DFT results

Cd4BeS5 (space group I-4)
functional: r²SCAN+U, scaled to measurement
E$_{em}$(Mn²⁺) from r²SCAN+U: 2.19 eV

rhombohedral SbAs (antimony arsenide) (space group No. 160)
functional: r²SCAN+D4
bulk modulus B$_0$: 43 GPa

tetragonal TlAgTe$_2$ (space group No. 129), (103)-oriented surface
functional: r²SCAN
workfunction: 4.91 eV

rhombohedral GaS (gallium monosulfide) (space group No. 166)
functional: r²SCAN+rVV10
formation energy per atom: -0.77 eV atom⁻¹
experiment: GaS (P63/mmc): formation enthalpy = -210 kJ/mol (298 K, thermochemical tables)